First-principles data

With HSE06 hybrid DFT, we obtain for MgSb$_{2}$Se$_{2}$S$_{2}$ (space group P6$_{3}$mc, no. 186) a theoretical E$_{g}$ of 0.89 eV. Calculations on Al$_{4}$Mg$_{3}$C$_{4}$Se (space group R$\bar{3}$m, no. 166) with r2SCAN meta-GGA yield a bulk modulus B$_{0}$ of 126 GPa. With DFT (PBEsol), we obtain for A15 Nb$_{3}$Sb a volume per atom of 18.0 Å3/atom. Experiment gives it a volume of 18.19 Å³/atom (diffraction). Calculations on Rh$_{2}$Ge (space group Fm$\bar{3}$m, no. 225) with r2SCAN meta-GGA yield a ρ$_{calc}$ of 9.92 g/cm³, an energy relative to competing phases of 61 meV/atom and a total DOS at the Fermi energy of 0.59 per eV per atom. Experimentally, Rh2Ge (Pnma) has a density of 11 g/cm³. With r2SCAN meta-GGA, we obtain for a (211)-oriented surface of Ag$_{3}$Li (space group Pm$\bar{3}$m, no. 221) a surface energy σ of 0.95 J/m². With r2SCAN meta-GGA, we obtain for FeMn (space group Pm$\bar{3}$m, no. 221) a volume per atom of 12.7 Å3/atom. With r2SCAN meta-GGA, we obtain for cesium phosphate (space group Pnma, no. 62) a volume per atom of 21.9 Å3/atom. With Boltzmann equation in PET-MAD, on a structure that the potential relaxed and DFT didn't, we obtain for Au$_{9}$Na$_{7}$S$_{8}$ (space group C2, no. 5) (temperature: 300) a MLIP-BTE fraction of phonon thermal conductivity arising from intermode tunneling at room temperature of 29.00 %, a 4-phonon scattering normalised by total scattering for heat-transporting modes at room temperature (phonon Boltzmann equation, MLFF) of 19.0 %, a κ-weighted median phonon MFP (MLIP, BTE, 300 K) of 14.6 nm, an a-axis lattice thermal conductivity at room temperature (BTE, machine-learned potential) of 0.60 W/(m K), a lattice thermal conductivity κ$_{b}$ at room temperature from BTE calculations with an ML potential of 0.59 W/(m K) and a κ$_{L}$,c(300 K) from MLIP + phonon BTE of 0.64 W/(m K). Calculations on a (100)-oriented surface of ZnBaCl$_{2}$F$_{2}$ (space group Cmc2$_{1}$, no. 36) with r2SCAN meta-GGA yield a surface energy σ of 0.27 J/m². With r2SCANh, we obtain for GaMgON (space group Pca2$_{1}$, no. 29) a static relative permittivity of 7.6. Calculations on ErWB4 (space group Pbam) with r2SCAN meta-GGA yield a phonon MFP at 50% of cumulative κ$_{L}$ at room temperature from the Boltzmann transport equation with r2SCAN of 283.6 nm and a four-phonon scattering rate of heat-carrying phonons normalized to their total rate at room temperature (Boltzmann equation, r2SCAN functional) of 2.5 %. Calculations on PdV2Se6 (space group C2/m) with anisotropic Eliashberg theory in r2SCAN yield an anisotropic Migdal–Eliashberg critical temperature T$_{c}$ (r²SCAN, SOC-corrected where applicable) of 2.6 K.